Simulation summary

1. (CF₄)(SF₄) in #36: HSE06+D3 calculated energy gap 7.08 eV
2. Zr₃B₄N in #187, spin-orbit: if heavy: phonons alone in r2SCAN, at 300 K phonon-limited electrical resistivity at 300 K (r2SCAN, including any spin-orbit correction) 23.67 μΩ·cm, electron MFP at 300 K (r²SCAN, incl. SOC correction if any) 12.0 nm
3. Be₂Nb₂O₇ in #15: DFT-HSE06 total magnetic moment per atom 0.00 μB/atom
4. K₈LiTe in #156: DFT-r2SCAN E_f -0.35 eV/atom
5. Zr(SeO₃)₂ in #14: r2SCAN+rVV10 D_calc 4.13 g/cc, E_hull (compound itself excluded from the hull) -51 meV/atom, cohesive energy per atom 4.98 eV/atom; vs observed: Zr(SeO3)2 (phase not stated): density = 4.3 g/cm³
6. BaAu₂O₂ in #141: DFT-r2SCAN shear modulus 17 GPa, modulus of elasticity in tension 47 GPa
7. Zn₂P₂S in #119: r2SCANh, of the electrons alone, at long wavelengths linear birefringence 0.077, refraction index 2.565
8. SrNi4P12 in Im-3: DFT-r2SCAN spin polarization of the current (negative for minority spin) 0.00 %, minimum directional plasma frequency 2.38 eV, ωp (maximum over directions) 2.38 eV, ρλ figure of merit 28.0 10⁻¹⁶ Ω m², resistivity times electron mean free path along the axis where the product is smallest 28.0 10⁻¹⁶ Ω m², resistivity–mean free path product along the least favorable axis 28.0 10⁻¹⁶ Ω m²
9. ZnGa4As4S in R3m: Boltzmann equation in the hybrid HSE06 relative weight of the Wigner coherence term in κ_lat at 300 K (BTE with the HSE06 hybrid functional) 0.90 %, anisotropy factor κ_lat(max)/κ_lat(min) at T = 300 K from the BTE with the HSE06 hybrid functional 1.31, min. principal κL (300 K, BTE, HSE06) 16.83 W m⁻¹ K⁻¹, mode-averaged relative phonon linewidth ⟨Γ/ω⟩ (HSE06 + BTE, 300 K) 1.02 %, orientation-averaged phonon thermal conductivity at 300 K calculated with the HSE06 hybrid functional 20.3 W m⁻¹ K⁻¹
10. Nd₃O₄F in #166: DFT-HSE06 (remark: 4f levels left out) calculated energy gap 5.40 eV
11. Y3CuH4 in P4/mmm: MS2 atomic volume 14.0 Å³/atom
12. Zr₃AsS₅ in #12: r2SCAN+rVV10 E_f -1.56 eV/atom
13. SrFe₄O₇ in #163: DFT-r2SCAN E_f -1.96 eV/atom
14. Cu₂HgTiSe₄ in #111, temperature: 300: Boltzmann equation in r2SCAN lattice thermal conductivity (κxx + κyy + κzz)/3 at 300 K (r2SCAN, BTE) 1.54 W m⁻¹ K⁻¹, lattice thermal conductivity along the least conductive direction at 300 K (BTE, r2SCAN) 1.30 W m⁻¹ K⁻¹, max/min LTC anisotropy at 300 K (DFT-r2SCAN + BTE) 1.27, r2SCAN Boltzmann-equation mean phonon linewidth relative to frequency at 300 K 2.91 %, off-diagonal fraction κOD/κL at 300 K (BTE, r2SCAN) 3.86 %
15. ordered BeGe₀.₅Si₀.₅N₂ in #7: DFT-r2SCAN lattice contribution to the thermal conductivity at 300 K, maximized over direction (Boltzmann equation, r2SCAN functional) 77.21 W m⁻¹ K⁻¹
16. La2Be2SiO7 in P-421m: r2SCAN, quasi-harmonic to first order mean linear thermal expansion coefficient at 300 K from r2SCAN 6.9 10⁻⁶/K, r2SCAN average linear TEC in the range 300–1000 K 8.5 10⁻⁶/K, thermodynamic Gruneisen parameter γth at T = 300 K from the r2SCAN meta-GGA 1.33, αV BT (300 K, r²SCAN) 3.17 MPa/K, axial thermal expansivity along a at T = 300 K from r²SCAN 7.4 10⁻⁶/K, linear thermal expansion coefficient along the b axis at 300 K (r2SCAN) 7.4 10⁻⁶/K
17. Rb₂HgGe in #63, (100) face: DFT-r2SCAN surface energy γ 0.23 J/m²
18. CsAsCl₂F₂ in #63: DFT-HSE06 E_f -1.86 eV/atom
19. Ca₃PbS₄ in #139: DD-RSH-CAM with spin-orbit coupling calculated excess of the smallest direct bandgap over the fundamental bandgap at the DD-RSH-CAM level 0.00 eV
20. Zn4In2As3I5 in Pmm2: r2SCAN+rVV10 total magnetic moment per atom 0.00 μB/atom
21. Ca₆CBi₂ in #225, temperature: 900, bands: hse06, carriers: electrons, doping: 19: strained cells' stresses (r2SCAN) longitudinal elastic constant cl (input to AMSET) 76 GPa
22. La2O2Te in P-3m1: DFT-r2SCAN E_f -3.19 eV/atom
23. thortveitite (Sc2Si2O7) in C2/m, temperature: 300: DFT-r2SCAN lattice contribution to the thermal conductivity at 300 K, maximized over direction (Boltzmann equation, r2SCAN functional) 10.61 W m⁻¹ K⁻¹, direction-averaged phonon thermal conductivity of the isotopically pure crystal at 300 K from the Boltzmann transport equation with r2SCAN 9.95 W m⁻¹ K⁻¹, four-phonon (4ph) share of scattering among the phonons responsible for heat transport at 300 K from the Peierls–Boltzmann equation in r2SCAN 14.7 %, cutoff MFP giving half of the total lattice thermal conductivity at 300 K by the BTE with the r2SCAN meta-GGA 48.1 nm, lattice contribution to the thermal conductivity along a at 300 K (Boltzmann transport, r2SCAN functional) 10.13 W m⁻¹ K⁻¹, κph(300 K) parallel to b from the Peierls–Boltzmann equation at the r²SCAN level 9.11 W m⁻¹ K⁻¹; vs observed: thermal conductivity = 9.3 W/(m K) (polycrystal, 295 K, steady-state thermoreflectance)
24. CuSiSe in #164: DFT-HSE06 calculated energy gap 0.00 eV
25. MoB2O6 in C2, gap: HSE06, wavelength: 589, thickness: 500: r2SCAN with independent particles and HSE06's gap, where absorption reaches 1 per μm photon energy at which the absorption coefficient reaches 1 μm⁻¹ 5.96 eV
26. calcite-type GaBO3 in R-3c: DFT-r2SCAN ε_inf 3.46, frequency of the softest optical mode at the Brillouin-zone center 221 cm⁻¹, ω_max(Γ) with LO–TO splitting 1424 cm⁻¹, average polar-mode frequency ⟨ω⟩ 294 cm⁻¹
27. TiV2O4 in Fd-3m: r2SCAN+U max. atomic moment 2.13 μ_B, saturation magnetisation μ_0M_s 0.00 T, ferromagnetic stabilization energy relative to the lowest competing magnetic order -210 meV per magnetic atom
28. Ba₄Si₄C₃ in #4, (010) face: DFT-r2SCAN surface energy γ 0.48 J/m²
29. MgTiRuSi in F-43m: DFT-r2SCAN calculated energy gap 1.15 eV
30. Pm₅Ni₂ in #15: DFT-r2SCAN (remark: 4f moments left out) total magnetic moment per atom 0.00 μB/atom
31. MnRhZr₂Te₂ in #115: r2SCAN+rVV10 shear modulus 68 GPa, modulus of elasticity in tension 176 GPa
32. LiBiSiS₄ in #125, wavelength: 355, thickness: 2000, diameter: 80, bias: 5, gap: HSE06, bands: semilocal: HSE06, with r2SCAN's spin-orbit correction calculated energy gap of the photodiode's absorbing layer 1.63 eV